Simulation summary

With r2SCAN meta-GGA, we obtain for Hf2CdB3 in R-3m an atomic volume of 13 Å³/atom.
With r2SCAN meta-GGA, we obtain for Co3NiSn2 in P21/m an atomic volume of 14 Å³/atom.
Calculations on monoclinic LaMnBi intermetallic in P2$_1$/m with r2SCAN+rVV10 yield an atomic volume of 27 Å³/atom.
With r2SCAN+rVV10, we obtain for Nb2SeO6 in C2/c an atomic volume of 13 Å³/atom.
With r2SCAN meta-GGA, we obtain for MgScAlSiN4 in Pc an atomic volume of 11 Å³/atom.
With r2SCAN meta-GGA, we obtain for SrCaRuH6 in F-43m an atomic volume of 11 Å³/atom.
With r2SCAN meta-GGA, we obtain for hexagonal lithium gadolinium chloride (LiGdCl$_2$) in P6$_3$/mmc an atomic volume of 20 Å³/atom.
Calculations on V2Cr3Si in P-1 with r2SCAN meta-GGA yield an atomic volume of 13 Å³/atom.
Calculations on trigonal yttrium nitride (Y$_5$N$_4$) in P$\bar{3}$m1 (spin-unpolarized) with r2SCAN meta-GGA yield an atomic volume of 17 Å³/atom.
Calculations on Ta2ReSi in P42/n (no spin) with r2SCAN meta-GGA yield an atomic volume of 16 Å³/atom.
Calculations on clinopyroxene MnCaSi$_2$O$_6$ with r2SCAN+U yield an atomic volume of 12 Å³/atom. Measurements on it find a volume of 11.65 Å³/atom (diffraction).
Calculations on tetragonal calcium zirconium arsenide (CaZrAs) in P4/nmm with r2SCAN meta-GGA yield an atomic volume of 23 Å³/atom.
Calculations on tetragonal Cu$_4$Si$_3$O$_{10}$ in I4$_1$/amd with r2SCAN+U yield an atomic volume of 12 Å³/atom.
Calculations on tetragonal Al$_3$Zn$_5$Cu$_2$Ni$_8$Ta$_2$ in P4mm with r2SCAN meta-GGA yield an atomic volume of 12 Å³/atom.
Calculations on orthorhombic Mn$_2$Na$_2$GeTe$_5$ in Pnma with r2SCAN meta-GGA yield an atomic volume of 35 Å³/atom.
Calculations on orthorhombic lanthanum tantalum niobium nitride (LaTa$_2$NbN$_6$) in Pnma with HSE06 hybrid DFT yield an atomic volume of 13 Å³/atom.
With r2SCAN+rVV10, we obtain for trigonal bismuth indium telluride (Bi$_3$InTe$_6$) in P3m1 an atomic volume of 36 Å³/atom.
With r2SCAN+rVV10, we obtain for orthorhombic cadmium zinc iron sulfide (Cd$_2$Zn$_5$Fe$_2$S$_{10}$) in Pma2 an atomic volume of 21 Å³/atom.
With r2SCAN meta-GGA, we obtain for Fe3Ni24AlSi4 in Pm-3m an atomic volume of 11 Å³/atom.
Calculations on rhombohedral Li$_3$In$_3$Bi$_2$ intermetallic in R$\bar{3}$m with r2SCAN meta-GGA yield an atomic volume of 27 Å³/atom.
With r2SCAN+rVV10, we obtain for orthorhombic hafnium nickel arsenide (HfNiAs$_2$) in Pnnm an atomic volume of 18 Å³/atom.
With r2SCAN+U, we obtain for cubic copper iron oxide (Cu$_3$Fe$_2$O$_6$) in Im$\bar{3}$m an atomic volume of 12 Å³/atom.
Calculations on Y8MnFe4Sc3O24 in Cc with HSE06 hybrid DFT yield an atomic volume of 12 Å³/atom.
With r2SCAN+U, we obtain for trigonal VO$_2$H$_2$ in P$\bar{3}$m1 an atomic volume of 8 Å³/atom.
With r2SCAN meta-GGA, we obtain for MoNiIrSi2 in Pmc21 an atomic volume of 14 Å³/atom.
With r2SCAN meta-GGA, we obtain for orthorhombic magnesium beryllium hydride (MgBeH$_4$) in Cmcm an atomic volume of 9 Å³/atom.
Calculations on Fe3Pd4Au in P4/mmm with r2SCAN meta-GGA yield an atomic volume of 14 Å³/atom.
Calculations on FeTiAsSe2 in P2/m with r2SCAN+rVV10 yield an atomic volume of 18 Å³/atom.
With r2SCAN+rVV10, we obtain for Cu2Sn2O5 in P1 an atomic volume of 12 Å³/atom.
With HSE06 hybrid DFT, we obtain for Cd2BeO3 in Cmc21 an atomic volume of 12 Å³/atom.
Calculations on triclinic lanthanum iron telluride (La$_2$FeTe$_4$) in P$\bar{1}$ with r2SCAN+rVV10 yield an atomic volume of 34 Å³/atom.
With r2SCAN+rVV10, we obtain for tetragonal Mg$_2$SbI in I$\bar{4}$2d an atomic volume of 36 Å³/atom.